Benchmark for alpha-Zr (P63/mmc)

Band gap: expt.: 0 eV (a metal, no gap) | calculated: DFT (LDA) 0.00 eV; DFT-r2SCAN 0.00 eV; LDA (VWN) 0.00 eV; DFT-PBE 0.00 eV; revPBE 0.00 eV; BLYP 0.00 eV; AM05 0.00 eV; optB86b-vdW 0.00 eV; TPSS 0.00 eV; revTPSS 0.00 eV; SCAN 0.00 eV; MS2 0.00 eV; vdW-DF 0.00 eV; DFT-PBEsol 0.00 eV
Young's modulus: expt.: 99.284 GPa (in tension); 96 GPa (hcp); 96.5 GPa (297 K, crystal bar); 95 GPa (298 K, commercial purity, typical value) | calculated: DFT-HSE06 134 GPa; OFR2 107 GPa; ADP (force field) 38.72 GPa; PBE+D3 93 GPa; PET-OMat-S (machine-learned potential) 77.07 GPa; MS2 113 GPa; DFT (LDA) 79 GPa; LAK 121 GPa; DFT-PBE 91.32 GPa; PBE0 142 GPa; HSEsol 133 GPa; B3LYP 126 GPa; DFT-r2SCAN 108 GPa; DFT-PBEsol 85.86 GPa
Transverse speed of sound: expt.: 2.36 km/s; 2250 m/s, or 2.25 km/s (hexagonal, 298 K); 2.3 km/s; 2.361 km/s (polycrystal, ultrasonic interferometry) | calculated: DFT-PBEsol 2.169 km/s; ADP (force field) 1.436 km/s; DFT-PBE 2.29 km/s; LAK 2.79 km/s; DFT-r2SCAN 2.53 km/s; PET-MAD-S 1.6 (machine-learned potential) 2.228 km/s; optB86b-vdW 2.23 km/s; OFR2 2.51 km/s; revPBE+D3 2.27 km/s; DFT (LDA) 2.03 km/s; revPBE 2.38 km/s; revTPSS 2.33 km/s; SCAN 2.43 km/s; EAM (force field) 2.172 km/s
Electron-phonon coupling: expt.: 0.41 (hcp, by McMillan's formula, Coulomb pseudopotential taken as 0.13) | calculated: DFT-PBEsol 0.737; linear response in r²SCAN 0.54; DFT-r2SCAN 0.53
Lattice constant a: expt.: 3.23 Å (cph) | calculated: MS2 3.229 Å; BLYP 3.267 Å; DFT-r2SCAN 3.246 Å; LAK 3.315 Å; r²SCAN+rVV10 3.234 Å; DFT-HSE06 3.249 Å; PBE0 3.255 Å; r²SCAN+D3 3.225 Å; r²SCANh 3.251 Å; HSE06+D3 3.185 Å; DFT (LDA) 3.146 Å; DFT-PBEsol 3.184 Å; revPBE 3.252 Å; DFT-PBE 3.231 Å
Cohesive energy: expt.: 6.32 eV per atom (0 K); 609 kJ/mol, or 6.31 eV per atom (atomisation enthalpy); 610 kJ/mol, or 6.322 eV per atom (enthalpy of sublimation); 6.25 eV per atom (hexagonal) | calculated: r²SCAN+rVV10 5.97 eV/atom; DFT-PBE 6.2 eV/atom; DFT-r2SCAN 5.68 eV/atom